Computed values

As4Rh6Sr (P-6m2, No. 187) by r2SCAN -> lattice constant a 7.247 angstrom, unit-cell parameter c 3.831 angstrom; vs expt.: a = 7.214, c = 3.823 Å (diffraction)